Relaxed structures from a DFT study of interstitial Fe in GeSe (Pnma)

They can include metastable forms and reference structures, such as a clean host or a free molecule. Learned potentials proposed many of the starting structures, and made any amorphous part.

A periodic cell (FeGe24Se24, charge +3, net moment 3 μB), relaxed in HSE06:
49
Lattice="0 -3.7969 -9.0978 0 -11.3908 0 -10.9665 0 -4.5489" pbc="T T T"
Ge -9.705 -14.202 -12.997
Se -9.303 -8.497 -11.516
Se -9.332 -12.274 -11.379
Se -9.295 -4.711 -11.391
Ge -6.867 -12.207 -10.79
Ge -6.751 -8.447 -10.686
Ge -6.856 -4.708 -10.75
Ge -1.365 -12.327 -9.594
Ge -1.435 -4.822 -9.641
Se -7.138 -10.357 -9.07
Se -3.81 -8.595 -9.127
Se -7.211 -2.749 -9.13
Se -7.159 -6.57 -9.045
Se -3.777 -12.43 -8.894
Se -3.858 -4.799 -8.897
Ge -9.649 -6.621 -8.567
Ge -9.608 -10.382 -8.511
Ge -9.517 -2.754 -8.368
Ge -4.045 -10.429 -7.369
Ge -4.092 -6.801 -7.323
Ge -4.063 -2.892 -7.163
Se -1.551 -10.499 -6.858
Se -9.354 -8.47 -6.856
Se -1.557 -6.656 -6.932
Se -9.376 -4.691 -6.877
Se -9.297 -12.25 -6.793
Se -1.539 -2.994 -6.523
Ge -6.766 -12.283 -6.255
Ge -6.86 -8.367 -6.349
Ge -6.834 -4.646 -6.246
Ge -0.566 -8.498 -5.585
Ge -1.379 -5.012 -5.008
Se -7.237 -10.316 -4.669
Ge -0.776 -13.042 -4.61
Se -4.045 -12.325 -4.566
Se -7.257 -6.549 -4.6
Se -3.884 -4.917 -4.562
Se -7.174 -2.771 -4.559
Fe -2.103 -10.694 -4.459
Se -3.818 -8.704 -4.524
Ge -9.715 -6.671 -4.05
Ge -9.663 -2.725 -4.072
Ge -5.058 -10.447 -3.159
Ge -4.37 -2.92 -2.996
Ge -4.208 -6.821 -2.862
Se -1.823 -2.815 -2.366
Se -1.718 -6.752 -2.236
Se -1.868 -10.466 -2.033
Ge -1.367 -4.802 -0.672

A periodic cell (FeGe24Se24, charge +3, net moment 1 μB), relaxed in HSE06:
49
Lattice="0 -3.7969 -9.0978 0 -11.3908 0 -10.9665 0 -4.5489" pbc="T T T"
Se -9.403 -8.522 -11.593
Se -9.341 -4.717 -11.53
Se -9.497 -12.366 -11.398
Ge -6.919 -8.513 -10.89
Ge -6.895 -4.699 -10.898
Ge -7.176 -12.318 -10.675
Ge -1.425 -8.55 -9.591
Ge -1.467 -4.745 -9.56
Ge -1.46 -12.376 -9.514
Se -7.243 -10.394 -9.165
Se -7.197 -6.625 -9.243
Se -3.91 -4.785 -9.071
Se -7.215 -2.82 -9.139
Se -3.904 -12.392 -9.001
Se -3.864 -8.589 -9.035
Ge -9.676 -10.489 -8.465
Ge -9.612 -6.579 -8.546
Ge -9.645 -2.842 -8.349
Ge -4.274 -2.914 -7.393
Ge -4.135 -10.47 -7.341
Ge -4.125 -6.707 -7.348
Se -1.623 -10.533 -6.869
Se -9.335 -8.508 -6.905
Se -1.578 -6.569 -6.909
Se -9.127 -12.289 -6.754
Se -9.127 -4.773 -6.793
Se -1.829 -2.865 -6.683
Ge -6.875 -8.475 -6.414
Ge -6.569 -12.317 -6.128
Ge -6.593 -4.717 -6.124
Ge -0.672 -8.53 -5.53
Ge -1.385 -12.331 -5.068
Ge -1.312 -4.77 -5.097
Se -3.617 -8.529 -4.845
Se -7.122 -10.27 -4.577
Se -7.131 -6.763 -4.506
Se -7.089 -2.827 -4.495
Se -3.906 -12.345 -4.442
Se -3.818 -4.797 -4.435
Ge -9.628 -2.75 -4.21
Ge -9.656 -10.426 -4.071
Ge -9.701 -6.739 -4.076
Fe -5.689 -8.556 -3.451
Ge -4.002 -10.292 -3.124
Ge -4.003 -6.805 -3.047
Ge -4.158 -2.896 -2.684
Se -1.78 -10.426 -2.193
Se -1.747 -6.711 -2.14
Se -1.689 -2.851 -2.149

A periodic cell (FeGe24Se24, charge +3, net moment 3 μB), relaxed in HSE06:
49
Lattice="0 -3.7969 -9.0978 0 -11.3908 0 -10.9665 0 -4.5489" pbc="T T T"
Se -9.385 -8.513 -11.564
Se -9.308 -4.717 -11.52
Se -9.486 -12.337 -11.424
Ge -6.895 -8.485 -10.864
Ge -6.858 -4.655 -10.887
Ge -7.182 -12.287 -10.621
Ge -1.38 -8.554 -9.588
Ge -1.398 -12.393 -9.527
Ge -1.396 -4.794 -9.534
Se -7.184 -6.581 -9.233
Se -7.286 -10.363 -9.131
Se -3.834 -8.616 -9.069
Se -7.245 -2.811 -9.12
Se -3.848 -12.394 -9.024
Se -3.862 -4.813 -9.045
Ge -9.635 -6.561 -8.591
Ge -9.75 -10.468 -8.477
Ge -9.722 -2.826 -8.41
Ge -4.131 -10.48 -7.362
Ge -4.165 -6.737 -7.38
Ge -4.215 -2.915 -7.397
Se -9.39 -8.478 -6.936
Se -1.625 -6.604 -6.885
Se -9.219 -12.295 -6.786
Se -1.63 -10.509 -6.85
Se -9.204 -4.745 -6.844
Se -1.758 -2.881 -6.74
Ge -6.935 -8.464 -6.44
Ge -6.682 -12.317 -6.208
Ge -6.689 -4.693 -6.201
Ge -0.683 -8.527 -5.499
Ge -1.317 -12.355 -5.1
Ge -1.276 -4.771 -5.124
Se -7.217 -10.297 -4.664
Se -3.541 -8.599 -4.587
Se -7.244 -6.682 -4.61
Se -3.808 -12.378 -4.467
Se -3.761 -4.813 -4.465
Se -7.129 -2.818 -4.534
Ge -9.653 -2.757 -4.174
Ge -9.773 -6.689 -4.075
Ge -9.716 -10.436 -4.045
Fe -5.682 -8.513 -3.502
Ge -4.018 -10.489 -2.865
Ge -3.961 -6.696 -2.876
Ge -4.11 -2.906 -2.774
Se -1.654 -2.87 -2.153
Se -1.665 -10.485 -2.146
Se -1.639 -6.704 -2.141

A periodic cell (FeGe24Se24, charge +3, net moment 5 μB), relaxed in DD-RSH-CAM:
49
Lattice="0 -3.7969 -9.0978 0 -11.3908 0 -10.9665 0 -4.5489" pbc="T T T"
Ge -9.781 -14.199 -12.974
Se -9.302 -8.488 -11.501
Se -9.354 -12.265 -11.384
Se -9.343 -4.701 -11.359
Ge -6.896 -12.194 -10.78
Ge -6.892 -4.726 -10.761
Ge -6.76 -8.464 -10.681
Ge -1.249 -12.318 -9.594
Se -3.714 -8.609 -9.197
Se -7.179 -10.351 -9.05
Se -7.229 -2.754 -9.136
Se -3.707 -12.466 -9.041
Se -7.141 -6.575 -9.026
Se -3.825 -4.776 -9
Ge -9.641 -6.616 -8.567
Ge -9.688 -10.389 -8.451
Ge -9.546 -2.741 -8.393
Ge -4.081 -10.478 -7.492
Ge -4.086 -6.796 -7.412
Ge -4.095 -2.876 -7.274
Se -1.547 -6.655 -6.873
Se -9.369 -4.678 -6.894
Se -9.264 -12.283 -6.778
Se -1.589 -10.513 -6.753
Se -9.337 -8.446 -6.841
Se -1.588 -2.991 -6.518
Ge -6.833 -8.363 -6.358
Ge -6.732 -12.318 -6.262
Ge -6.811 -4.643 -6.217
Ge -0.509 -8.475 -5.541
Ge -1.396 -4.993 -4.969
Se -7.297 -10.335 -4.706
Ge -0.858 -13.042 -4.594
Se -7.258 -6.553 -4.592
Se -4.107 -12.308 -4.482
Se -3.948 -8.711 -4.463
Se -3.901 -4.929 -4.524
Se -7.178 -2.769 -4.536
Fe -2.31 -10.621 -4.397
Ge -9.701 -2.71 -4.058
Ge -9.731 -6.657 -4.048
Ge -5.269 -10.417 -3.111
Ge -4.358 -2.971 -2.915
Ge -4.159 -6.787 -2.754
Se -1.801 -2.83 -2.397
Se -1.648 -6.77 -2.292
Se -1.397 -10.464 -2.147
Ge -1.241 -4.822 -0.722
Ge -1.354 -1.04 -0.567

A periodic cell (FeGe24Se24, charge +2, net moment 4 μB), relaxed in DD-RSH-CAM:
49
Lattice="0 -3.7969 -9.0978 0 -11.3908 0 -10.9665 0 -4.5489" pbc="T T T"
Ge -9.764 -14.236 -13.104
Ge -9.825 -10.47 -13.13
Se -9.387 -8.503 -11.532
Se -9.304 -4.726 -11.484
Se -9.509 -12.335 -11.376
Ge -6.834 -4.665 -10.851
Ge -6.88 -8.494 -10.842
Ge -7.181 -12.292 -10.577
Ge -1.339 -8.539 -9.574
Ge -1.35 -12.377 -9.53
Ge -1.366 -4.81 -9.53
Se -7.202 -6.597 -9.199
Se -3.826 -12.388 -9.052
Se -7.322 -10.351 -9.091
Se -3.816 -8.614 -9.08
Se -3.856 -4.805 -9.063
Se -7.275 -2.822 -9.074
Ge -9.676 -6.549 -8.604
Ge -9.812 -10.461 -8.495
Ge -9.771 -2.828 -8.431
Ge -4.094 -10.483 -7.362
Ge -4.128 -6.734 -7.373
Ge -4.177 -2.91 -7.399
Se -1.584 -10.521 -6.864
Se -9.462 -8.481 -6.944
Se -1.594 -6.621 -6.898
Se -9.293 -12.303 -6.799
Se -9.242 -4.74 -6.838
Se -1.702 -2.877 -6.776
Ge -7.009 -8.462 -6.495
Ge -6.75 -12.312 -6.262
Ge -6.725 -4.681 -6.232
Ge -0.74 -8.543 -5.45
Ge -1.29 -12.375 -5.103
Ge -1.273 -4.77 -5.138
Se -7.274 -10.314 -4.716
Se -7.293 -6.662 -4.656
Se -7.123 -2.803 -4.555
Se -3.769 -12.389 -4.501
Se -3.456 -8.611 -4.523
Se -3.735 -4.812 -4.499
Ge -9.651 -2.767 -4.147
Fe -5.752 -8.495 -3.574
Ge -3.953 -10.519 -2.832
Ge -3.898 -6.67 -2.818
Ge -4.113 -2.912 -2.824
Se -1.647 -2.878 -2.168
Se -1.582 -10.494 -2.143
Se -1.542 -6.669 -2.147

A periodic cell (FeGe24Se24, charge +1, net moment 3 μB), relaxed in DD-RSH-CAM with forces of up to 0.14 eV/Å left:
49
Lattice="0 -3.7969 -9.0978 0 -11.3908 0 -10.9665 0 -4.5489" pbc="T T T"
Ge -9.749 -14.215 -13.11
Ge -9.812 -10.446 -13.113
Se -9.345 -8.496 -11.495
Se -9.292 -4.714 -11.49
Se -9.477 -12.321 -11.388
Ge -6.853 -8.511 -10.836
Ge -6.823 -4.647 -10.811
Ge -7.113 -12.287 -10.587
Ge -1.338 -8.539 -9.569
Ge -1.331 -12.386 -9.539
Ge -1.357 -4.813 -9.545
Se -7.177 -6.593 -9.178
Se -3.837 -12.373 -9.06
Se -7.317 -10.357 -9.081
Se -3.826 -8.622 -9.084
Se -3.874 -4.795 -9.116
Se -7.285 -2.804 -9.058
Ge -9.669 -6.56 -8.601
Ge -9.848 -10.447 -8.497
Ge -9.803 -2.822 -8.43
Ge -4.16 -6.722 -7.401
Ge -4.18 -2.904 -7.413
Ge -4.123 -10.484 -7.346
Se -1.592 -10.49 -6.877
Se -9.451 -8.468 -6.933
Se -1.638 -6.645 -6.882
Se -9.332 -12.294 -6.816
Se -9.234 -4.738 -6.839
Se -1.695 -2.896 -6.817
Ge -6.97 -8.457 -6.506
Ge -6.776 -12.307 -6.324
Ge -6.714 -4.681 -6.238
Ge -0.919 -8.546 -5.363
Ge -1.28 -4.775 -5.163
Ge -1.284 -12.371 -5.149
Se -7.254 -10.326 -4.744
Se -7.272 -6.656 -4.638
Se -7.09 -2.785 -4.578
Se -3.764 -12.39 -4.534
Se -3.742 -4.823 -4.54
Se -3.436 -8.642 -4.424
Ge -9.6 -2.798 -4.118
Fe -5.753 -8.489 -3.605
Ge -4.109 -2.912 -2.881
Ge -3.916 -6.622 -2.769
Ge -3.998 -10.625 -2.709
Se -1.643 -2.889 -2.186
Se -1.57 -10.515 -2.144
Se -1.53 -6.67 -2.13

A periodic cell (FeGe24Se24, net moment 2 μB), relaxed in DD-RSH-CAM:
49
Lattice="0 -3.7969 -9.0978 0 -11.3908 0 -10.9665 0 -4.5489" pbc="T T T"
Ge -9.783 -14.211 -13.115
Se -9.341 -8.492 -11.48
Se -9.326 -4.716 -11.488
Se -9.496 -12.295 -11.408
Ge -6.842 -8.488 -10.871
Ge -6.862 -4.644 -10.785
Ge -7.158 -12.301 -10.618
Ge -1.361 -12.357 -9.641
Ge -1.361 -8.564 -9.55
Ge -1.367 -4.686 -9.65
Se -7.161 -6.606 -9.158
Se -3.834 -4.787 -9.159
Se -3.85 -12.378 -9.078
Se -7.283 -10.366 -9.119
Se -3.825 -8.597 -8.964
Se -7.33 -2.792 -9.047
Ge -9.652 -6.59 -8.592
Ge -9.787 -10.424 -8.518
Ge -9.826 -2.861 -8.369
Ge -4.164 -2.941 -7.465
Ge -4.108 -10.516 -7.318
Ge -4.064 -6.765 -7.165
Se -9.373 -8.473 -6.912
Se -1.514 -6.618 -6.899
Se -9.345 -12.289 -6.804
Se -1.587 -10.517 -6.818
Se -9.221 -4.772 -6.794
Se -1.685 -2.842 -6.807
Ge -6.87 -8.442 -6.438
Ge -6.789 -12.329 -6.296
Ge -6.695 -4.728 -6.194
Ge -1.002 -8.547 -5.269
Ge -1.221 -4.739 -5.19
Ge -1.328 -12.356 -5.072
Se -3.623 -8.368 -4.899
Se -7.273 -10.353 -4.734
Se -3.719 -4.747 -4.575
Se -3.821 -12.388 -4.477
Se -7.151 -6.701 -4.549
Se -7.115 -2.795 -4.548
Ge -9.711 -6.617 -4.072
Ge -9.629 -2.816 -4.119
Fe -5.569 -8.793 -3.487
Ge -3.969 -6.642 -2.966
Ge -4.09 -2.916 -2.853
Ge -4.157 -10.765 -2.543
Se -1.696 -10.408 -2.307
Se -1.586 -6.644 -2.217
Se -1.627 -2.885 -2.161

A periodic cell (FeGe24Se24, net moment 4 μB), relaxed in DD-RSH-CAM:
49
Lattice="0 -3.7969 -9.0978 0 -11.3908 0 -10.9665 0 -4.5489" pbc="T T T"
Ge -9.795 -14.148 -13.11
Se -9.262 -8.465 -11.495
Se -9.396 -4.676 -11.483
Se -9.42 -12.22 -11.443
Ge -6.753 -8.423 -10.882
Ge -6.969 -4.603 -10.817
Ge -7.092 -12.255 -10.666
Ge -1.438 -8.574 -9.652
Ge -1.2 -4.751 -9.571
Se -7.227 -10.341 -9.152
Se -7.213 -6.534 -9.194
Se -3.846 -12.387 -9.052
Se -7.348 -2.763 -9.074
Se -3.847 -8.556 -8.988
Se -3.64 -4.78 -8.847
Ge -9.73 -10.39 -8.558
Ge -9.698 -6.57 -8.589
Ge -9.842 -2.787 -8.453
Ge -4.064 -10.488 -7.323
Ge -4.025 -2.852 -7.271
Ge -4.045 -6.714 -7.107
Se -9.336 -8.456 -6.92
Se -9.312 -4.707 -6.86
Se -9.326 -12.245 -6.85
Se -1.556 -10.475 -6.845
Se -1.511 -6.72 -6.845
Se -1.532 -2.863 -6.809
Ge -6.856 -8.388 -6.39
Ge -6.788 -12.262 -6.297
Ge -6.786 -4.615 -6.269
Ge -1.195 -8.595 -5.167
Ge -1.342 -12.351 -5.12
Ge -1.288 -4.8 -5.148
Se -3.817 -12.422 -4.808
Se -3.741 -8.491 -4.827
Se -7.277 -10.308 -4.705
Se -3.751 -4.764 -4.738
Se -7.155 -6.566 -4.626
Se -7.156 -2.723 -4.567
Ge -9.659 -6.524 -4.098
Ge -9.656 -2.798 -4.091
Fe -5.353 -9.417 -3.183
Ge -4.106 -6.597 -3.117
Ge -4.133 -2.614 -2.748
Ge -4.08 -11.474 -2.395
Se -1.719 -6.666 -2.303
Se -1.73 -10.568 -2.213
Se -1.687 -2.82 -2.176
Ge -1.448 -8.572 -0.62

A periodic cell (FeGe24Se24, charge -1, net moment 1 μB), relaxed in DD-RSH-CAM:
49
Lattice="0 -3.7969 -9.0978 0 -11.3908 0 -10.9665 0 -4.5489" pbc="T T T"
Ge -9.769 -14.187 -13.082
Se -9.366 -8.471 -11.486
Se -9.314 -4.682 -11.457
Se -9.474 -12.271 -11.368
Ge -6.848 -8.451 -10.861
Ge -6.824 -4.63 -10.819
Ge -7.128 -12.305 -10.607
Ge -1.371 -12.359 -9.64
Ge -1.374 -4.706 -9.63
Ge -1.36 -8.572 -9.533
Se -3.883 -4.763 -9.244
Se -3.872 -12.387 -9.096
Se -7.263 -10.35 -9.1
Se -7.163 -6.578 -9.143
Se -3.843 -8.616 -8.967
Se -7.309 -2.788 -9.016
Ge -9.659 -6.567 -8.587
Ge -9.766 -10.42 -8.514
Ge -9.832 -2.845 -8.378
Ge -4.2 -2.958 -7.491
Ge -4.116 -10.533 -7.316
Ge -4.092 -6.796 -7.135
Se -9.387 -8.458 -6.909
Se -1.527 -6.607 -6.945
Se -9.355 -12.28 -6.787
Se -1.587 -10.533 -6.827
Se -9.257 -4.747 -6.789
Se -1.674 -2.858 -6.808
Ge -6.8 -12.381 -6.351
Ge -6.888 -8.46 -6.409
Ge -6.711 -4.715 -6.235
Ge -0.928 -8.524 -5.333
Ge -1.209 -4.741 -5.198
Ge -1.309 -12.375 -5.077
Se -3.612 -8.375 -4.917
Se -7.26 -10.374 -4.711
Se -3.736 -4.753 -4.606
Se -7.126 -2.799 -4.562
Se -7.141 -6.694 -4.533
Se -3.8 -12.407 -4.441
Ge -9.69 -6.63 -4.062
Ge -9.654 -2.779 -4.115
Fe -5.548 -8.826 -3.488
Ge -3.985 -6.628 -2.983
Ge -4.109 -2.945 -2.828
Ge -4.13 -10.77 -2.514
Se -1.661 -10.423 -2.295
Se -1.603 -6.646 -2.219
Se -1.63 -2.905 -2.147

A periodic cell (FeGe24Se24, charge -1, net moment 3 μB), relaxed in DD-RSH-CAM:
49
Lattice="0 -3.7969 -9.0978 0 -11.3908 0 -10.9665 0 -4.5489" pbc="T T T"
Ge -9.802 -14.169 -13.116
Se -9.4 -12.237 -11.456
Se -9.287 -4.611 -11.46
Se -9.196 -8.458 -11.441
Ge -6.809 -4.327 -10.935
Ge -7.06 -12.302 -10.687
Ge -6.71 -8.355 -10.734
Ge -1.45 -8.615 -9.656
Ge -1.142 -4.788 -9.54
Se -3.835 -12.429 -9.062
Se -7.209 -10.352 -9.126
Se -3.863 -8.562 -8.989
Se -7.138 -6.529 -9.018
Se -7.309 -2.726 -9.017
Se -3.606 -4.827 -8.837
Ge -9.623 -6.556 -8.655
Ge -9.717 -10.38 -8.606
Ge -9.819 -2.802 -8.48
Ge -4.096 -10.515 -7.356
Ge -3.998 -2.905 -7.259
Ge -4.045 -6.699 -7.063
Se -9.445 -8.443 -6.958
Se -9.376 -12.252 -6.879
Se -9.38 -4.704 -6.856
Se -1.592 -10.472 -6.824
Se -1.523 -6.766 -6.759
Se -1.506 -2.893 -6.816
Ge -6.947 -8.286 -6.63
Ge -6.86 -12.235 -6.34
Ge -6.868 -4.595 -6.328
Ge -1.292 -12.373 -5.148
Ge -1.334 -8.644 -5.062
Ge -1.32 -4.817 -5.088
Se -3.77 -12.449 -4.805
Se -7.357 -10.254 -4.83
Se -3.871 -8.508 -4.761
Se -3.788 -4.774 -4.753
Se -7.157 -6.563 -4.712
Se -7.157 -2.712 -4.598
Ge -9.613 -6.509 -4.071
Ge -9.605 -2.763 -4.005
Fe -5.491 -9.655 -3.244
Ge -4.233 -6.598 -3.097
Ge -4.106 -2.598 -2.709
Ge -3.936 -11.44 -2.438
Se -1.802 -6.68 -2.321
Se -1.618 -10.571 -2.171
Se -1.65 -2.845 -2.171
Ge -1.435 -8.532 -0.594

A periodic cell (FeGe24Se24, charge -2), relaxed in DD-RSH-CAM:
49
Lattice="0 -3.7969 -9.0978 0 -11.3908 0 -10.9665 0 -4.5489" pbc="T T T"
Ge -9.976 -14.244 -12.974
Se -9.46 -8.617 -11.586
Se -9.379 -12.177 -11.487
Se -9.443 -4.687 -11.362
Ge -6.99 -8.421 -10.89
Ge -7.011 -4.629 -10.763
Ge -6.858 -12.34 -10.744
Ge -1.571 -12.436 -9.558
Ge -1.535 -8.708 -9.328
Se -4.087 -12.56 -9.189
Se -4.047 -8.501 -9.211
Se -7.454 -6.617 -9.196
Se -7.115 -10.365 -9.149
Se -7.383 -2.729 -9.065
Se -3.819 -4.858 -8.964
Ge -9.947 -6.598 -8.485
Ge -9.869 -2.772 -8.402
Ge -9.404 -10.581 -8.3
Ge -4.357 -10.54 -7.589
Se -1.935 -10.533 -7.332
Ge -4.109 -6.785 -7.3
Ge -4.046 -2.925 -7.304
Se -9.333 -8.545 -6.849
Se -1.552 -6.728 -6.776
Se -1.539 -2.797 -6.748
Se -9.194 -12.366 -6.619
Se -9.305 -4.659 -6.271
Ge -6.754 -8.526 -6.2
Ge -6.642 -12.282 -5.97
Ge -6.807 -4.638 -6.034
Ge -0.372 -8.41 -5.276
Ge -1.247 -4.738 -5.188
Ge -0.096 -12.165 -5.112
Fe -1.87 -10.406 -4.877
Se -3.739 -12.232 -4.692
Se -3.801 -8.714 -4.614
Se -3.727 -4.803 -4.579
Se -7.258 -10.327 -4.471
Se -7.066 -6.654 -4.466
Ge -9.624 -6.537 -4.459
Ge -9.621 -2.854 -4.241
Se -7.054 -2.771 -4.238
Ge -4.515 -10.527 -3.004
Ge -3.99 -2.776 -2.968
Ge -4.08 -6.77 -2.945
Se -1.943 -10.477 -2.307
Se -1.604 -2.874 -2.237
Se -1.686 -6.721 -2.115
Ge -1.382 -0.95 -0.645

A periodic cell (FeGe24Se24, charge -2, net moment 4 μB), relaxed in DD-RSH-CAM:
49
Lattice="0 -3.7969 -9.0978 0 -11.3908 0 -10.9665 0 -4.5489" pbc="T T T"
Se -9.38 -12.342 -11.592
Se -9.425 -8.482 -11.606
Se -9.239 -4.58 -11.529
Ge -6.977 -8.449 -10.859
Ge -6.768 -4.687 -10.794
Ge -6.961 -12.348 -10.726
Ge -1.436 -4.76 -9.651
Ge -1.6 -8.498 -9.533
Ge -1.527 -12.146 -9.184
Se -7.357 -10.359 -9.161
Se -4.093 -8.471 -9.153
Se -7.394 -6.596 -9.175
Ge -9.716 -3.727 -9.195
Se -7.334 -2.855 -9.076
Se -4.058 -12.443 -9.046
Se -3.914 -4.799 -8.897
Ge -9.791 -6.349 -8.413
Ge -9.681 -10.451 -8.2
Ge -4.349 -10.447 -7.437
Ge -4.228 -6.754 -7.276
Se -1.901 -10.401 -7.176
Ge -4.154 -2.827 -7.231
Se -1.613 -6.679 -6.759
Se -1.574 -2.967 -6.823
Se -9.21 -12.361 -6.72
Se -9.315 -8.47 -6.655
Ge -6.738 -12.259 -6.164
Ge -6.762 -8.439 -6.205
Se -9.381 -4.631 -6.242
Ge -6.83 -4.676 -6.052
Ge -0.073 -12.976 -5.283
Ge -0.242 -8.159 -5.291
Ge -1.499 -4.82 -5.135
Fe -1.401 -10.648 -4.671
Se -3.664 -12.255 -4.629
Se -7.054 -10.317 -4.516
Se -3.762 -8.615 -4.485
Se -3.917 -4.813 -4.54
Se -7.17 -6.624 -4.426
Ge -9.732 -6.473 -4.422
Se -7.054 -2.731 -4.384
Ge -9.566 -10.409 -4.344
Ge -9.623 -2.807 -4.348
Ge -4.358 -10.504 -2.929
Ge -4.147 -2.749 -2.942
Ge -4.224 -6.783 -2.829
Se -1.732 -2.841 -2.262
Se -1.89 -10.427 -2.103
Se -1.788 -6.669 -2.014

A periodic cell (FeGe24Se24, charge +4, net moment 4 μB), relaxed in DD-RSH-CAM:
49
Lattice="0 -3.7969 -9.0978 0 -11.3908 0 -10.9665 0 -4.5489" pbc="T T T"
Ge -9.718 -14.201 -12.995
Se -9.286 -8.495 -11.53
Se -9.301 -12.275 -11.399
Se -9.273 -4.709 -11.399
Ge -6.849 -12.211 -10.776
Ge -6.753 -8.468 -10.685
Ge -6.836 -4.715 -10.724
Ge -1.258 -12.299 -9.599
Ge -1.371 -4.83 -9.64
Se -7.195 -10.366 -9.071
Se -3.775 -8.576 -9.135
Se -7.225 -2.748 -9.114
Se -7.161 -6.588 -9.034
Se -3.713 -12.436 -8.932
Se -3.824 -4.769 -8.911
Ge -9.668 -6.615 -8.579
Ge -9.686 -10.409 -8.485
Ge -9.54 -2.741 -8.365
Ge -4.045 -10.444 -7.419
Ge -4.1 -6.777 -7.341
Ge -4.045 -2.869 -7.188
Se -9.373 -8.479 -6.868
Se -1.55 -6.648 -6.899
Se -9.375 -4.689 -6.89
Se -9.299 -12.26 -6.768
Se -1.548 -10.505 -6.817
Se -1.542 -2.999 -6.489
Ge -6.857 -8.35 -6.389
Ge -6.751 -12.283 -6.302
Ge -6.814 -4.644 -6.274
Ge -0.518 -8.463 -5.569
Ge -1.38 -5.021 -4.967
Se -7.253 -10.316 -4.718
Se -4.061 -12.304 -4.553
Se -7.261 -6.546 -4.629
Se -7.151 -2.764 -4.585
Ge -0.849 -13.087 -4.526
Se -3.871 -8.732 -4.51
Se -3.91 -4.941 -4.545
Fe -2.161 -10.658 -4.439
Ge -9.716 -6.679 -4.053
Ge -9.646 -2.714 -4.085
Ge -5.183 -10.443 -3.156
Ge -4.429 -2.959 -2.982
Ge -4.209 -6.824 -2.815
Se -1.864 -2.827 -2.36
Se -1.713 -6.739 -2.251
Se -1.781 -10.456 -2.047
Ge -1.312 -4.803 -0.674

A periodic cell (FeGe24Se24, charge +2), relaxed in DD-RSH-CAM:
49
Lattice="0 -3.7969 -9.0978 0 -11.3908 0 -10.9665 0 -4.5489" pbc="T T T"
Se -9.416 -8.516 -11.547
Se -9.321 -4.71 -11.512
Se -9.543 -12.339 -11.391
Ge -6.917 -8.493 -10.872
Ge -6.86 -4.666 -10.877
Ge -7.201 -12.308 -10.668
Ge -1.404 -12.384 -9.556
Ge -1.387 -8.552 -9.591
Ge -1.418 -4.763 -9.568
Se -7.205 -6.593 -9.225
Se -7.28 -10.384 -9.141
Se -3.875 -4.799 -9.061
Se -7.239 -2.813 -9.104
Se -3.858 -12.388 -9.013
Se -3.844 -8.613 -9.049
Ge -9.65 -6.571 -8.565
Ge -9.726 -10.466 -8.479
Ge -9.69 -2.832 -8.373
Ge -4.21 -2.914 -7.393
Ge -4.107 -10.479 -7.329
Ge -4.118 -6.735 -7.342
Se -1.595 -10.548 -6.878
Se -9.362 -8.495 -6.914
Se -1.576 -6.588 -6.919
Se -9.192 -12.282 -6.761
Se -9.188 -4.766 -6.798
Se -1.752 -2.879 -6.727
Ge -6.889 -8.458 -6.406
Ge -6.629 -12.295 -6.163
Ge -6.657 -4.71 -6.155
Ge -0.768 -8.543 -5.477
Ge -1.338 -12.359 -5.08
Ge -1.303 -4.774 -5.107
Se -3.622 -8.573 -4.81
Se -7.164 -10.268 -4.615
Se -3.847 -12.376 -4.469
Se -7.182 -6.72 -4.54
Se -3.799 -4.805 -4.466
Se -7.106 -2.815 -4.498
Ge -9.648 -2.76 -4.166
Ge -9.738 -6.702 -4.066
Ge -9.69 -10.414 -4.048
Fe -5.708 -8.545 -3.425
Ge -3.994 -10.373 -3.021
Ge -3.952 -6.785 -2.987
Ge -4.154 -2.904 -2.742
Se -1.691 -10.454 -2.22
Se -1.655 -6.697 -2.177
Se -1.68 -2.868 -2.169

A periodic cell (FeGe24Se24, charge +2, net moment 2 μB), relaxed in DD-RSH-CAM:
49
Lattice="0 -3.7969 -9.0978 0 -11.3908 0 -10.9665 0 -4.5489" pbc="T T T"
Ge -9.699 -14.216 -13.11
Ge -9.767 -10.448 -13.143
Se -9.382 -8.498 -11.513
Se -9.292 -4.705 -11.474
Se -9.495 -12.316 -11.381
Ge -6.88 -8.483 -10.83
Ge -6.824 -4.649 -10.836
Ge -7.181 -12.28 -10.578
Ge -1.345 -8.556 -9.568
Ge -1.349 -12.396 -9.527
Ge -1.362 -4.811 -9.53
Se -7.19 -6.58 -9.184
Se -7.298 -10.349 -9.082
Se -3.815 -8.626 -9.058
Se -7.26 -2.807 -9.062
Se -3.814 -12.403 -9.026
Se -3.844 -4.81 -9.048
Ge -9.656 -6.559 -8.569
Ge -9.774 -10.448 -8.455
Ge -9.743 -2.815 -8.393
Ge -4.115 -6.74 -7.357
Ge -4.158 -2.92 -7.375
Ge -4.082 -10.495 -7.337
Se -1.57 -10.531 -6.856
Se -9.4 -8.475 -6.896
Se -1.577 -6.625 -6.892
Se -9.244 -12.284 -6.759
Se -9.234 -4.739 -6.809
Se -1.684 -2.886 -6.758
Ge -6.937 -8.437 -6.432
Ge -6.694 -12.299 -6.209
Ge -6.714 -4.675 -6.201
Ge -0.761 -8.55 -5.432
Ge -1.275 -12.377 -5.093
Ge -1.249 -4.78 -5.127
Se -7.195 -10.285 -4.649
Se -3.518 -8.634 -4.609
Se -7.234 -6.647 -4.598
Se -3.765 -12.414 -4.497
Se -3.729 -4.824 -4.496
Se -7.106 -2.798 -4.516
Ge -9.638 -2.752 -4.123
Fe -5.712 -8.495 -3.441
Ge -3.953 -10.512 -2.875
Ge -3.903 -6.722 -2.89
Ge -4.111 -2.929 -2.803
Se -1.593 -10.5 -2.154
Se -1.645 -2.889 -2.159
Se -1.581 -6.696 -2.145
